Within r2SCAN, cubic Pd3Sb (space group Fm-3m) is found to have a volume of 16.3 Å³/atom. triclinic Ca8Si19O40F12 (space group P1) was studied in r2SCAN, where its volume equals 13.8 Å³/atom. CaY2O3Te (space group P42/mnm) was studied in r2SCAN, where its volume equals 19.1 Å³/atom. K2Cu5P3 (space group R3m) was studied in r²SCAN+rVV10, where its volume equals 18.1 Å³/atom. Within r2SCAN, triclinic SrTh(PO4)2 (space group P-1) is found to have a volume of 12.5 Å³/atom. KF3 (space group I4/mcm) was studied in r²SCAN+rVV10, where its volume equals 15.2 Å³/atom. Within r2SCAN, HfTiNi (space group Ima2) is found to have a volume of 16.2 Å³/atom. orthorhombic BiP (bismuth monophosphide) (space group Cmc21) was studied in r2SCAN, where its volume equals 27.7 Å³/atom. Within r2SCAN, orthorhombic URuGe (space group Pnma) (no spin) is found to have a volume of 18.7 Å³/atom. hexagonal La3RhIn5 (space group P-62m) was studied in PBEsol, where its volume equals 25.8 Å³/atom. trigonal Na4Ti4SnO12 (space group P3) was studied in r2SCAN, where its volume equals 11.4 Å³/atom. CsCl-type MgHg was studied in r2SCAN, where its volume equals 20.5 Å³/atom. In the lab, MgHg (Pm-3m) shows a volume of 20.35 Å³/atom (diffraction). tetragonal YbMgBi2 (space group P4/nmm) was studied in r2SCAN, where its volume equals 29.1 Å³/atom. Within r2SCAN, orthorhombic CaI2 (calcium diiodide) (space group Pbca) is found to have a volume of 42.6 Å³/atom. Within r²SCAN+rVV10, Zr3N4 (space group R-3m) is found to have a volume of 12.2 Å³/atom. Experimentally, Zr3N4 (I-43d) has a volume of 10.94 Å³/atom (diffraction). Within PBEsol, tetragonal LiPd2H2 (space group I4/mmm) is found to have a volume of 9.4 Å³/atom. Within r2SCAN, monoclinic Ag3PS4 (silver tetrathiophosphate) (space group Cm) is found to have a volume of 21.5 Å³/atom. Measurements on Ag3PS4 (Pmn21) find a volume of 21.32 Å³/atom (diffraction). Within r²SCAN+U+rVV10, rhombohedral TlNbO3 (thallium metaniobate) (space group R-3) is found to have a volume of 17.0 Å³/atom. Within r²SCAN+rVV10, monoclinic Hg5Cl4 (space group C2/m) is found to have a volume of 26.6 Å³/atom. orthorhombic Ba3OBr4 (space group Amm2) was studied in r2SCAN, where its volume equals 33.9 Å³/atom. NiSi5P4 (space group I-4) was studied in r2SCAN, where its volume equals 17.9 Å³/atom. KLi5Se3 (space group Amm2) was studied in r²SCAN+rVV10, where its volume equals 20.1 Å³/atom. Within r²SCAN+rVV10, trigonal K2SO3 (potassium sulphite) (space group P-3m1) is found to have a volume of 17.3 Å³/atom. rhombohedral HgTl3 (space group R-3m) was studied in r²SCAN+rVV10, where its volume equals 27.9 Å³/atom.